First-principles data

Within revTPSS, Al4TeSeP2 (Fmm2) (at 1.5 GPa) is found to have a density of states within about 0.2 eV of the Fermi level of 0.320 states/eV per atom.
wurtzite AlN (P63mc) (+1.5% biaxial strain in the (0001) plane) was studied in GW (G0W0 from PBE), where its computed smallest direct gap equals 5.684 eV. Experimentally, unstrained AlN (adamantine, P63mc) has a band gap of 6.2 eV (300 K).
Within PBEsol, HfZrTiN3 (Imm2) is found to have a density of states within about 0.2 eV of the Fermi level of 0.386 states/eV per atom.
Within PBEsol, Pd4Se (P-42_1c) is found to have a density of states within about 0.2 eV of the Fermi level of 0.461 states/eV per atom.
wurtzite LaN was studied in r²SCAN, where its volume equals 21.9 Å³/atom. In the lab, LaN (Fm-3m) shows a volume of 18.62 Å³/atom (diffraction).
Within CHGNet 0.3.0 (machine-learned potential), Ru (Fm-3m) is found to have a longitudinal speed of sound in a polycrystal of 5.337 km/s, a transverse speed of sound in a polycrystal of 1.911 km/s and an elastic Debye temperature of 268.3 K. In the lab, Ru (A3, P63/mmc) shows a Debye temperature of 580 K. In the lab, Ru (hcp, P63/mmc) shows a longitudinal speed of sound of 6530 m/s (293 K) and a transverse speed of sound of 3740 m/s.
Within PBE, YFe2C2 (Fddd) is found to have a computed gap between filled and empty bands at the mesh's k-points, which can be wider than the band gap (0 if under 0.1 eV) of 0.00 eV.
2H-PbI2 (P-3m1) (-2.25% biaxial strain in the (0001) plane) was studied in PET-OMat-S+D3(BJ) (machine-learned potential), where its energy relative to the unstrained cell equals 3.425 meV/atom and its mean in-plane stress, positive in tension equals -0.602 GPa.
Within r²SCAN, MnFe5 (P-3m1) (+1.5% (0001) biaxial strain, out-of-plane dimension fixed) is found to have a density of states within about 0.2 eV of the Fermi level of 0.861 states/eV per atom, a spin polarisation near the Fermi level of -36.29 % and a largest spin moment on one atom of 3.128 μB.
Within PBE, Na2TaNbO6 (P4mm) is found to have a lattice constant a of 3.959 Å, a lattice constant c of 8.087 Å, a density of 5.448 g/cm³ and a mean distance to the nearest neighbour of 2.068 Å.
Mg2SSe (P-4m2) (uniaxial strain ε = -1% along [110]) was studied in WC, where its energy relative to the unstrained cell equals 0.211 meV/atom and its uniaxial stress, positive in tension equals -0.241 GPa.
Within PBE, Pb3ZrTi2O9 (Cmm2) (sheared by +4.5% between the [010] and [100] axes) is found to have an energy relative to the unstrained cell of 4.798 meV/atom and a shear stress of 2.392 GPa.
SrCdS2O8 (Amm2) was studied in PBEsol, where its formation energy equals -1.88 eV/atom.
δ-TiH2 (Fm-3m) was studied in PBE (remark: doubtful: the cell is unstable against strain in DFT), where its elastic constant C11 equals 122.5 GPa, its elastic constant C12 equals 153.7 GPa and its elastic constant C44 equals -15.62 GPa.
Si2CGe (R3m) (+3% uniaxial strain along [0001]) was studied in r2SCAN+rVV10, where its density of states at the Fermi level equals 0.190 states/eV per atom, its energy relative to the unstrained cell equals 8.700 meV/atom and its uniaxial stress, positive in tension equals 5.736 GPa.
Ni6AlBi (Pmm2) was studied in BLYP (remark: doubtful: it includes the strain energy of another functional's geometry), where its formation energy equals -0.02 eV/atom.